crystal & symmetry & system & theory & energy above the Pourbaix hull at pH = 14 and E = 1.23 V [eV per atom] & fraction of atoms, not counting oxygen and hydrogen, that pass into solution or the gas phase at pH 14 and a potential of 1.23 V [%] & volume ratio of oxygen-containing solid products to the parent phase at pH 14 and 1.23 V \\
\hline
Na$_{2}$NiFeO$_{4}$ & Pc & pH: 14 & a Pourbaix diagram (r2SCAN+U, with tabulated energies of ions and oxides) & 0.19 & 62 & 0.4 \\